DFT results

| formula | space group | system | functional | remark | mean atomic volume [Å³/atom] | experimental value |
|---|---|---|---|---|---|---|
| Zn₃B₂VO₈ | No. 26 | - | PBE+U | - | 10.1 | - |
| La₂PbTiO₆ | No. 148 | ε_biax = +3.6% in the (0001) plane | MACE-MPA-0+D3(BJ) (machine-learned potential) | - | 15.6 | - |
| ErZnPb | No. 216 | - | DFT-PBEsol | not the ground state | 24.5 | - |
| LaGa₂ | No. 191 | - | DFT-PBEsol | - | 23.1 | volume = 23.71 Å³/atom (diffraction) |
| InGa3AlNAs4 | Cm | - | DFT-PBEsol | - | 20.6 | - |
| K₂CdZnAs₂ | No. 187 | - | DFT-r2SCAN | - | 28.2 | - |
| GaN | - | - | DFT-r2SCAN | - | 11.4 | volume = 11.52 Å³/atom (diffraction) |
| SnC | No. 119 | - | DFT-r2SCAN | - | 16.8 | - |
| BaSb₂ | No. 205 | - | PET-OMat-S (machine-learned potential) | - | 47.6 | BaSb2 (P21/m): volume = 34.73 Å³/atom (293 K, diffraction) |
| 2H-WSe₂ | No. 194 | ε_biax = +1% in the (0001) plane | PBE+D3(BJ) | - | 20.2 | unstrained WSe2 (P63/mmc): volume = 20.15 Å³/atom (diffraction) |
| tetragonal NaTaO3 | P4/mbm | - | DFT-PBEsol | - | 11.9 | NaTaO3 (Pnma): volume = 12.54 Å³/atom (diffraction) |
| ordered Si₀.₅Ge₀.₃Sn₀.₂ | No. 160 | ε_biax = -0.75% in the (0001) plane | DFT-PBE | - | 24.0 | - |
| ZnSnCd₂O₄ | No. 107 | - | rev-vdW-DF2 | - | 15.5 | - |
| SnSi₄C | No. 156 | ε_biax = +1.6% in the (0001) plane | DFT-PBEsol | - | 18.8 | - |
| In3NP2 | P3m1 | - | optB88-vdW | - | 23.2 | - |
| KScZr₂O₆ | No. 123 | - | MACE-MPA-0 (machine-learned potential) | - | 14.1 | - |